## tetragonal GaTaO₄ [I4₁md]
DFT (r2SCAN) results
hole mass (harmonic mean over directions): 1.908 m_e

## hexagonal LaCu₂Al₃ [P6/mmm], point defect Al_Cu⁰, cell size N_atoms = 72
DFT (r2SCAN) results
density of states within about 0.4 eV of the Fermi level: 0.288 states/eV per atom

## orthorhombic AcScO₃ [Imma], point defect Zr_Ac, on 1 of 8 sublattice sites
r2SCAN+D3(BJ)-ATM results
remark: doubtful: differences from other cells or methods may come from unequal k-meshes, smearings or other settings
largest spin moment on one atom: 0.466 μB

## Ca2Co4Ge3P [P4mm], neutral Co vacancy (next to 4 Ge), 40-atom cell, from the pure elements
DFT (r2SCAN) results
formation energy: 0.81 eV

## MgHgPb2P4 [I-4]
DFT (PBEsol) results
volume: 26.4 Å³/atom

## tetragonal Fe₃Co₂ [I4/mmm]
MACE-MPA-0 (machine-learned potential) results
shear modulus (Hill average): 106.0 GPa
Young's modulus (Hill average): 272.8 GPa
elastic constant C11: 312.6 GPa
elastic constant C12: 161.4 GPa
elastic constant C13: 169.8 GPa
elastic constant C33: 290.1 GPa

## monoclinic PbSn₄Se₅(100) slab [C2/m], slab thickness = 12.2 Å
DFT (PBEsol) results
remark: doubtful: the cells may differ in a second way, such as a distortion that only some of them made, so their differences needn't come from the stated change
surface energy: 0.33 J/m2

## monoclinic SrMg₅Se₆ [C2/m]
DFT (PBEsol) results
volume: 21.8 Å³/atom

## cubic Y₄Sb₃Bi [Pm3̄m], point defect V_Y⁰ (next to 6 Sb), cell size N_atoms = 32
hybrid DFT (HSE06) results
remark: doubtful
net spin moment of the cell: 0.000 μB
largest spin moment on one atom: 0.000 μB

## rhombohedral MgCdSeTe [R3m], point defect Zn_Cd, x_Zn = 6.25%
Hartree-Fock results
calculated widest gap near the Fermi level: 7.357 eV
calculated gap between filled and empty levels: 7.357 eV

## cubic Cs₂TlMnCl₆ [Fm3̄m]
PBEsol+DMFT results
largest lasting moment of a d shell in the paramagnet: 4.465 μB
largest instantaneous moment of a d shell: 4.535 μB

## orthorhombic Pd₆Au₅Al [Immm], point defect V_Au⁰ (site 2 of 3), 24-atom supercell, elemental reference states
hybrid DFT (HSE06) results
remark: doubtful: it includes the strain energy of another functional's geometry
formation energy: 1.56 eV

## triclinic TlMo₂O₂Cl₇ [P1̄], point defect V_O⁰ (site 1 of 2), cell size N_atoms = 24
WC results
net spin moment of the cell: 5.996 μB
largest spin moment on one atom: 2.437 μB

## monoclinic Y₄SnPTe₂ [P2/m], point defect I_Te (site 1 of 2), on 1 of 8 sublattice sites
hybrid DFT (HSE06) results
substitution energy: 0.91 eV

## monoclinic Ru₆ZnSi₅ [C2/m], point defect As_Si (site 1 of 3), on 1 of 10 sublattice sites
PET-OMAD-S (machine-learned potential) results
substitution energy: 1.56 eV

## hexagonal MnNi₃ [P6₃/mmc]
AM05 results
density of states within about 0.4 eV of the Fermi level: 1.372 states/eV per atom
spin polarisation near the Fermi level: 2.77 %
largest spin moment on one atom: 3.139 μB
experiment: MnNi3 (alloy, Pm-3m): ordered moment = 3.2 μB (for Mn, Neutron diffraction)